Computed values

* Pd (Fm-3m), -1% (001) biaxial strain: MACE-MPA-0 (machine-learned potential) energy difference ΔE with respect to the unstrained lattice 1.176 meV per atom, average in-plane normal stress (+ tensile, − compressive) -1.258 GPa
* NiMn (R-3m), +3% biaxial strain in the (0001) plane: DFT-LDA lattice strain Δd/d<sub>0</sub> of the (0001) planes -1.564 %
* LaIr<sub>3</sub> (R-3m), at 16 GPa: r2SCAN meta-GGA a 5.267 Å, lattice constant c 26.05 Å, crystallographic density D<sub>x</sub> 17.09 g/cm3, average nearest-neighbour interatomic distance 2.708 Å, shortest bond length from La to its first coordination sphere 3.041 Å, maximum distance from La to its first-shell neighbors 3.658 Å [measured: LaIr3 (rhombohedral PuNi3 type, R-3m) at ambient pressure: a = 5.32, c = 26.34 Å (hexagonal setting, diffraction)]
* Ta<sub>2</sub>Nb<sub>2</sub>AsP<sub>3</sub> (Pmm2), [100] axis strained uniaxially by +2.4%: r²SCAN+rVV10 (remark: doubtful: the k-mesh, or the interpolation on it, may be too coarse) density of states within about 0.2 eV of the Fermi energy 0.107 states/eV per atom
* KCsClI (P4/mmm): DFT (PBE) conduction-band effective mass 0.41 m₀
* B2 RuZr: DFT (PBEsol) calculated bandgap energy 0.00 eV
* BaSrZr<sub>2</sub>O<sub>6</sub> (P4/mmm), at 4.5 GPa: HSE06@PBE calculated minimum direct band gap 5.229 eV
* Sr2HfTiO6 (I4/m): DFT (PBEsol) (remark: doubtful) harmonic mean of the directional hole effective masses 1.909 m₀
* GeV<sub>4</sub>C<sub>4</sub>Sn (P3m1): DFT (PBEsol) calculated bandgap energy 0.00 eV
* FePt<sub>3</sub>B<sub>4</sub> (Cm): DFT (PBE) density of states within about 0.2 eV of the Fermi energy 0.310 states/eV per atom, spin polarization near the Fermi level 20.85 %, highest spin moment of any atom 0.404 μB
* Ag6ZnSn (Pmm2), +1.2% biaxial strain in the (100) plane: DFT (PBEsol) a 4.619 Å, b lattice parameter 5.898 Å, lattice constant c 5.072 Å, crystallographic density D<sub>x</sub> 9.992 g/cm3, average nearest-neighbour interatomic distance 2.852 Å, shortest bond length from Ag to its first coordination sphere 2.828 Å
* In<sub>6</sub>AlAs<sub>5</sub>Sb<sub>2</sub> (Cm), [010] axis strained uniaxially by -1%: DFT (PBEsol) energy difference ΔE with respect to the unstrained lattice 0.656 meV per atom, stress along the uniaxial loading direction (positive for tension) -0.716 GPa
* FeCoB<sub>2</sub> (P2<sub>1</sub>/m), -2% (100) biaxial strain: DFT (PBEsol) cell volume per atom 7.5 Å3/atom
* ZnGeN<sub>2</sub> (P-6m2): LDA (VWN) (remark: doubtful) density of states within about 0.2 eV of the Fermi energy 0.341 states/eV per atom
* CdI2, sheet, -2% biaxial strain in its plane: r2SCAN meta-GGA energy difference ΔE with respect to the unstrained lattice 6.020 meV per atom, mean in-plane 2D stress (positive = tensile) -0.839 N/m
* CoNiSi<sub>2</sub> (Pmn2<sub>1</sub>), -1% (100) biaxial strain: DFT (PBE) a 3.214 Å, b lattice parameter 5.169 Å, lattice constant c 5.743 Å, crystallographic density D<sub>x</sub> 6.050 g/cm3, average nearest-neighbour interatomic distance 2.274 Å, shortest bond length from Co to its first coordination sphere 2.288 Å
* YSc2In2N5 (P-1): SevenNet-l3i5 (machine-learned potential) cell volume per atom 12.9 Å3/atom
* Al<sub>3</sub>As<sub>2</sub>Sb (P3m1): GW (G0W0@LDA) calculated minimum direct band gap 1.190 eV
* NbMoC2 (P4/mmm): PET-MAD-S 1.6 (machine-learned potential) (remark: without LO-TO splitting) highest phonon wavenumber at q = 0 (without LO–TO splitting) 473 1/cm
* CoNiTe2 (P-3m1), +2% uniaxial strain along [0001]: r2SCAN meta-GGA density of states within about 0.2 eV of the Fermi energy 0.655 states/eV per atom, average electron speed at the Fermi level 3.662 10⁵ m/s, energy difference ΔE with respect to the unstrained lattice 2.202 meV per atom, stress along the uniaxial loading direction (positive for tension) 2.133 GPa
* antifluorite Rb<sub>2</sub>S, at 1.5 GPa: WC calculated bandgap energy 2.12 eV
* zinc blende ZnSe: DFT-LDA Hill shear modulus 24.92 GPa, Young's modulus (Voigt–Reuss–Hill average) 66.66 GPa, C11 88.87 GPa, C12 58.11 GPa, C44 34.44 GPa [measured: shear modulus = 29 GPa (polycrystal, 298 K), Young's modulus = 70 GPa, C11 = 80.96 GPa (cubic, single crystal, 298 K, constant E), C12 = 49.8 GPa (298 K), C44 = 44.1 GPa (cubic ZnS structure)]
* LiCaInF<sub>6</sub> (P-31c): PBE0@PBE calculated bandgap energy 8.47 eV
* TiNbN<sub>2</sub> (P4/mmm), uniaxially strained by +1.6% along [001], zero transverse strain: AM05 (remark: doubtful: the k-mesh, or the interpolation on it, may be too coarse) density of states within about 0.2 eV of the Fermi energy 0.473 states/eV per atom, average electron speed at the Fermi level 7.516 10⁵ m/s